Simulation summary

Within DFT-r2SCAN, orthorhombic Zn₂Ga₂O₅ (#63) is found to have an average volume per atom of 12 Å3/atom.
Na2Ge2S5 (Cmcm) was studied in AMSET (on r2SCAN's bands), where its photodiode electron mobility μ_n equals 6.2 cm2/V·s and its photodiode hole mobility μ_h equals 2.7 cm2/V·s.
rhombohedral AuScS₂ (#166) (temperature: 900, bands: hse06, doping: 19) was studied in r2SCAN's bands fitted to HSE06's (with spin-orbit coupling), where its bandgap of the input band structure (HSE06 with spin-orbit coupling, negative if the bands overlap) equals 2.06 eV.
tetragonal IrIn₅ (#140) was studied in DFT-r2SCAN, where its magnetic moment equals 0.0 μB per atom.
Within DFT-r2SCAN, the (010) surface of orthorhombic SrAg₂GeSe₄ (#23) is found to have an ionization potential (IP) of 5.3 eV.
Within Boltzmann equation in r2SCAN, with Sr's mass set to 138.9, tetragonal SrLa₂Te₄ (#122) (temperature: 300, mass of: Sr, mass: 138.9) is found to have an orientation-averaged phonon thermal conductivity at 300 K from the Boltzmann transport equation using r²SCAN and a modified mass for one element of 1.01 W/mK, a lattice thermal conductivity along the most conductive direction at 300 K (BTE, r2SCAN, atomic mass of one element changed) of 1.01 W/mK, a lattice thermal conductivity along the least conductive direction at 300 K (BTE, r2SCAN, one element's atomic mass modified) of 1.01 W/mK, a r2SCAN-BTE phonon thermal conductivity anisotropy factor (highest/lowest direction) at 300 K after changing the atomic mass of one element of 1.01, an isotopically pure average lattice thermal conductivity at 300 K (r2SCAN, BTE, one element's mass changed) of 1.02 W/mK and a r²SCAN BTE mode-averaged phonon linewidth normalized by frequency at 300 K with mass substitution on one element of 1.96 %.
triclinic Ba₂Cu₇(AsO₄)₆ (#2) was studied in r2SCAN+U with independent particles and r2SCAN+U's gap, where absorption reaches 1 per μm (remark: by direct transitions alone, 0.17 eV above the indirect gap), where its E(α = 1 μm⁻¹) equals 2.25 eV.
Within DFT-r2SCAN, hexagonal Zr₅GaSn₃ (#193) is found to have an average volume per atom of 21 Å3/atom. When it is measured, the volume is 21.21 Å³/atom (diffraction).